r2SCAN meta-GGA gives Sr<sub>2</sub>ScNbO<sub>6</sub> (P4/mmm, no. 123) (remark: doubtful) a mean electron mass of 0.44 m_e. DFT (PBE) predicts that V<sub>2</sub>S<sub>5</sub> (divanadium pentasulfide) (I4/mmm, no. 139) (1.5 GPa) has a volume of 28.7 Å³/atom. r2SCAN meta-GGA gives wurtzite zinc(II) oxide (P6<sub>3</sub>mc, no. 186) a theoretical smallest direct gap of 1.191 eV. Measurements on ZnO (P63mc) find a band gap of 3.37 eV (powder, 10 K, photoluminescence). DFT (PBEsol) predicts that RbKSn<sub>2</sub>O<sub>3</sub> (R-3m, no. 166) (ε<sub>biax</sub> = -1% in the (0001) plane) has a strain normal to the (0001) plane of 0.231 %. HSE06@PBE gives W2MoS3Se3 (Cm) a theoretical band gap of 1.28 eV. DFT (PBE) predicts that SrSnF<sub>4</sub> (P2<sub>1</sub>, no. 4) has a volume of 16.6 Å³/atom. rev-vdW-DF2 gives Mn<sub>2</sub>Sb<sub>2</sub>Te<sub>5</sub> (P-3m1, no. 164) (strained +4.5% in shear between [1-100] and [0001]) a net moment of 1.07 μB/atom. r2SCAN+SOC gives C11b Hf<sub>2</sub>Cu (ε<sub>biax</sub> = -0.8% in the (001) plane) a density of states within about 0.2 eV of the Fermi level of 0.453 states/eV per atom and a mean Fermi velocity of 3.889 10⁵ m/s. r2SCAN meta-GGA predicts that Ru4SiPb (P-6m2) has a density of states within about 0.2 eV of the Fermi level of 1.069 states/eV per atom, a spin polarisation near the Fermi level of -41.80 % and a largest spin moment on one atom of 1.237 μB. PBE+D3(BJ) gives TiNbS<sub>4</sub> (P-6m2, no. 187) a density of 4.035 g/cm³, a mean distance to the nearest neighbour of 2.446 Å, a lattice constant a of 3.304 Å, a lattice constant c of 11.71 Å and a mean distance from the Nb site to its 6 nearest neighbours of 2.466 Å. DFT (PBEsol) predicts that Fe<sub>3</sub>Co<sub>6</sub>InAl<sub>2</sub> (Immm, no. 71) (ε<sub>biax</sub> = -1.2% in the (001) plane) has a lattice constant a of 3.980 Å, a lattice constant b of 5.678 Å, a lattice constant c of 12.19 Å, a density of 8.315 g/cm³, a mean distance to the nearest neighbour of 2.411 Å and a shortest distance from In to its first shell of neighbours of 2.502 Å. MACE-MPA-0 (machine-learned potential) gives Hf<sub>2</sub>Ta<sub>3</sub>NbC<sub>6</sub> (Cm, no. 8) a bulk modulus of 333 GPa.